1. SrSiN2 (space group I-42d): GLLB-SC computed smallest direct gap 6.136 eV [experimental value: SrSiN2 (P21/c): band gap 4.2 eV (powder, diffuse reflectance)]